formula, space group, case, functional, density of states within about 0.2 eV of the Fermi level [states/eV per atom], mean Fermi velocity [10⁵ m/s], spin polarisation near the Fermi level [%], largest spin moment on one atom [μB], lab value
GeMn₃, Pm3̄m, -1.5% uniaxial strain along [001], LDA, 1.183, 1.867, 65.62, 1.562, "GeMn3 (P63/mmc): ordered moment = 2.5 μB (for Mn, roughly, at 100 K, by neutron diffraction, on a powder)"